First-principles data

Fe-Co-Ni compound Fe2CoNi in P4/mmm, no. 123, -2.25% uniaxial strain along [100], other dimensions held by PET-OMat-S (machine-learned potential) => energy relative to the unstrained cell 4.237 meV/atom, uniaxial stress, positive in tension -5.309 GPa
niobium zirconium oxide NbZr2O6 in P-3m1, no. 164, +1.2% biaxial strain in the (0001) plane by PBEsol => volume 11 Å³ per atom
molybdenum sulfide MoS2, atomically thin sheet by PBE => ionization potential 5.9 eV
Hf4ZrC2N3 in Imm2, -0.5% biaxial strain in the (001) plane by PBE => lattice constant a 3.248 Å, lattice constant b 4.566 Å, lattice constant c 16.34 Å, density 11.94 g/cm³, mean distance to the nearest neighbour 2.266 Å, shortest distance from Zr to its first shell of neighbours 2.283 Å
Ca2LaSiP in P4mm by SevenNet-0 (machine-learned potential) => volume 33 Å³ per atom
potassium scandium oxide KScO2 in R-3m, no. 166, +3% uniaxial strain along [1-100], other dimensions held by PET-MAD-S 1.6 (machine-learned potential) (remark: without LO-TO splitting) => highest zone-center phonon frequency 503 cm⁻¹
scandium gallium nitride Sc2GaN3 in P-3m1, no. 164, at 3 GPa by SevenNet-l3i5 (machine-learned potential) => lowest optical phonon at the zone centre (negative if imaginary) 83.51 cm⁻¹
Pt in Fm-3m by LDA => volume 15 Å³ per atom [measured: volume = 15.08 Å³/atom (diffraction)]
Sn2Si4C5Ge in P3m1, no. 156, +3.6% biaxial strain in the (10-10) plane, other dimensions held by r2SCAN => density of states within about 0.4 eV of the Fermi level 0.117 states/eV per atom, energy relative to the unstrained cell 40.19 meV/atom, mean in-plane stress, positive in tension 12.08 GPa
vanadium nitride VN in P-62m, no. 189 by PBE => formation energy -1.0 eV per atom [measured: VN (Fm-3m): formation enthalpy = -220 kJ/mol]
GeSi2O6 in C222, no. 21, at 6 GPa by r2SCAN => mean electron effective mass 0.55 electron masses
Zr2CN in P4/mmm, no. 123 by PBEsol => density 7.049 g/cm³, mean distance to the nearest neighbour 2.307 Å, lattice constant a 3.262 Å, lattice constant c 4.615 Å, mean distance from the Zr site to its 6 nearest neighbours 2.307 Å
lanthanum manganese silicide LaMnSi in P4/nmm, no. 129 by PBEsol => calculated band gap 0.0 eV
barium zirconium titanium oxide Ba3ZrTi2O9 in Amm2, no. 38 by PBE0 => calculated smallest direct gap 4.516 eV
bismuth aluminum oxide BiAlO3 in R-3, no. 148 by HSE06@PBE => calculated smallest direct gap 4.567 eV
Ag-Cu-Sn compound Ag5CuSn2 in Pmm2, no. 25, +0.75% uniaxial strain along [100] by PBEsol => lattice constant a 4.747 Å, lattice constant b 5.810 Å, lattice constant c 5.085 Å, density 9.948 g/cm³, mean distance to the nearest neighbour 2.861 Å, shortest distance from Ag to its first shell of neighbours 2.830 Å